Simulation summary

1. La3Ag3Si2Ge [P-6], -1% biaxial strain in the (0001) plane: PET-OMAD-S (machine-learned potential) volume 21.6 Å³ per atom
2. MnS [Cmc21]: MACE-MPA-0+D3(BJ) (machine-learned potential) volume 20.9 Å³ per atom [lab value: MnS (F-43m): volume = 21.95 Å³/atom (diffraction)]
3. AlB2-type chromium diboride: PBEsol calculated band gap 0.00 eV [lab value: band gap = 0 eV (a metal, no gap)]
4. Ag₃Cu₃Sn₂ [Amm2], uniaxially strained by +1% along [010]: PBE lattice constant a 4.482 Å, lattice constant b 11.92 Å, lattice constant c 10.33 Å, density 9.046 g/cm³, mean distance to the nearest neighbour 2.748 Å, shortest distance from Sn to its first shell of neighbours 2.757 Å
5. ordered Si₀.₅Sn₀.₅ [Pmma]: r2SCAN volume 27.0 Å³ per atom
6. Ir (iridium) [Fd-3m]: PBE+SOC (remark: doubtful: it includes the strain energy of another functional's geometry) energy relative to the fcc structure 722.2 meV/atom
7. Sc₂Ba₂CuO₆ [I4/mmm]: PBE density 5.230 g/cm³, mean distance to the nearest neighbour 2.070 Å, lattice constant a 3.678 Å, lattice constant c 24.60 Å, mean distance from the Sc site to its 2 nearest neighbours 1.996 Å
8. La₂AsO₂ [I4/mmm]: LDA (remark: doubtful) density of states within about 0.2 eV of the Fermi level 0.227 states/eV per atom
9. CsInCl₂ [Cmcm], shear strain of +4.5% between the [100] and [001] directions: PBE energy relative to the unstrained cell 0.285 meV/atom, shear stress 0.053 GPa
10. GaAl2As3 [P3m1], -0.8% uniaxial strain along [1-100]: HSE06@PBE calculated smallest direct gap 1.892 eV
11. marcasite-type ruthenium diphosphide: r2SCAN elastic Debye temperature 668.8 K
12. In2GaAs3 [I-4m2]: PBE volume 27.5 Å³ per atom
13. Ca2MgZn3O6 [R3], -3% biaxial strain in the (0001) plane, other dimensions held: HSE06@PBE calculated smallest direct gap 3.560 eV
14. PtSeS [P3m1]: r2SCAN+D3(BJ) lattice constant a 3.635 Å, lattice constant c 15.60 Å, density 8.545 g/cm³, mean distance to the nearest neighbour 2.447 Å, shortest distance from S to its first shell of neighbours 2.407 Å, longest distance from S to its first shell of neighbours 2.416 Å
15. CSi₅N₈ [R-3m]: PBE density 3.862 g/cm³, mean distance to the nearest neighbour 1.796 Å, lattice constant a 5.454 Å, lattice constant c 13.25 Å, mean distance from the C site to its 6 nearest neighbours 1.828 Å
16. BaSrZrSnO6 [F-43m], +1.6% biaxial strain in the (001) plane: rigid-ion Morse (force field) volume 14.5 Å³ per atom
17. Co₁₀NiAg [P3m1]: PET-OMat-S (machine-learned potential) energy of formation 0.10 eV per atom
18. CuSe (copper(II) selenide) [P4₂/mmc]: PBEsol density 5.764 g/cm³, mean distance to the nearest neighbour 2.392 Å, lattice constant a 3.630 Å, lattice constant c 6.230 Å, mean distance from the Se site to its 4 nearest neighbours 2.392 Å [lab value: CuSe (P63/mmc): density = 5.99 g/cm³ (298 K)]
19. brucite MgH₂O₂ [P-3m1], shear strain of +4.5% between the [0001] and [1-100] directions: MACE-MPA-0+D3(BJ) (machine-learned potential) (remark: without LO-TO splitting) top optical phonon 3758 cm⁻¹ [lab value: unstrained MgH2O2 (brucite, P-3m1): highest zone-centre phonon = 3698 cm⁻¹ (A2u O-H stretching mode, IR-active)]
20. GeSi2O6 [C222]: PBEsol volume 14.6 Å³ per atom
21. MgSiN₂ (magnesium silicon nitride) [P3m1]: GW (G₀W₀@PBE) calculated smallest direct gap 2.812 eV [lab value: MgSiN2 (Pna21): smallest direct gap = 6.35 eV (film, optical transmittance)]
22. HfTi3O8 [C222], +1.2% uniaxial strain along [010]: GFN1-xTB (tight binding) (remark: doubtful) hole mass (harmonic mean over directions) 3.825 m_e
23. Ba₃Al₂Si₂ [Immm]: PBE calculated band gap 0.00 eV
24. zinc-blende ZnS [F-43m], +2.4% biaxial strain in the (001) plane, other dimensions held: PBEsol mean distance to the nearest neighbour 2.358 Å, shortest distance from S to its first shell of neighbours 2.358 Å, longest distance from S to its first shell of neighbours 2.358 Å
25. Lu2InGaO6 [P-6m2]: MACE-MPA-0+D3(BJ) (machine-learned potential) volume 12.8 Å³ per atom
26. SnSrTi2O6 [P4/mmm]: PBE density 5.395 g/cm³, mean distance to the nearest neighbour 2.132 Å, lattice constant a 3.941 Å, lattice constant c 7.889 Å, mean distance from the Sn site to its 12 nearest neighbours 2.800 Å
27. LaNi₂Si₂ [I4/mmm]: r2SCAN density 6.382 g/cm³, mean distance to the nearest neighbour 2.499 Å, lattice constant a 4.095 Å, lattice constant c 9.698 Å, mean distance from the Si site to its 4 nearest neighbours 2.331 Å [lab value: a = 4.112, c = 9.712 Å (polycrystal, Guinier powder X-ray diffraction)]
28. L10 NiFe [P4/mmm], started as P4/mmm: PBE volume 11.3 Å³ per atom [lab value: volume = 11.49 Å³/atom (diffraction)]
29. Mo₄Cr₄CN₇ [P3m1], +2% (0001) biaxial strain: PBE (remark: doubtful) lattice constant a 2.840 Å, lattice constant c 21.57 Å, density 7.736 g/cm³, mean distance to the nearest neighbour 2.099 Å, shortest distance from Cr to its first shell of neighbours 2.056 Å, longest distance from Cr to its first shell of neighbours 2.080 Å
30. Zn2SeTe [P2]: Stillinger-Weber (force field) (remark: doubtful: it relaxed to a cell whose proportions differ from the given one's by over 8%) volume 24.3 Å³ per atom
31. cubic lead titanate: r2SCAN volume 12.2 Å³ per atom [lab value: PbTiO3 (P4mm): volume = 12.67 Å³/atom (158 K, diffraction)]
32. hcp lanthanum [P6₃/mmc]: PBEsol volume 34.5 Å³ per atom [lab value: La (Fm-3m): volume = 37.30 Å³/atom (diffraction)]